When an orthorhombic Sc3GeS2(001) slab [Immm, no. 71] (5.6 Å film) is calculated with r2SCAN+SOC, the work function is 2.71 eV. We ran r2SCAN+rVV10 on a hexagonal CoWGe(10-10) slab [P-62m, no. 189] (10.4 Å film) (remark: doubtful: the cells may differ in a second way, such as a distortion that only some of them made, so their differences needn't come from the stated change) and found that its work function is 4.45 eV. When a slab cut parallel to the (100) plane of Al3Ag4 (about 11 Å thick ({211} on the underlying cubic axes)) is calculated with PBEsol, the work function is 4.61 eV. We ran LDA on a two-dimensional crystal of monoclinic TaPt3TeSe7 [Pm, no. 6] (1 layer) (remark: doubtful) and found that its work function is 4.84 eV. We ran HISS on a tetragonal In3AuTi4(110) slab [P4/mmm, no. 123] (10.4 Å film) and found that its work function is 4.18 eV. We ran HSE06 on a slab cut parallel to the (010) plane of V2NiSe4 (about 8 Å thick) and found that its work function is 5.09 eV. When an orthorhombic Cu5Au6(001) slab [Immm, no. 71] (11.8 Å film) is calculated with r2SCAN, the work function is 4.90 eV. When a hexagonal Ag2Pd3Y3(10-11) slab [P63/mcm, no. 193] (4.4 Å film) is calculated with PBEsol, the work function is 3.08 eV. In the lab, NiAl (CsCl structure (B2), Pm-3m) shows a work function of 4.81 eV ((110) face, photoemission low-energy cutoff). When the (11-20) surface of NiAl [P3m1] (6.8 Å film) is calculated with PBEsol, the work function is 4.40 eV. We ran HSE06 on a tetragonal Ni2HfSi2(100) slab [P4/nmm, no. 129] (3.7 Å film) and found that its work function is 4.48 eV. We ran LDA on a monoclinic PtBa6As2(010) slab [C2/m, no. 12] (9.2 Å film) and found that its work function is 2.50 eV. We ran r2SCAN on the (10-11) surface of V4C3 [R-3m] (10.0 Å film) and found that its work function is 4.77 eV.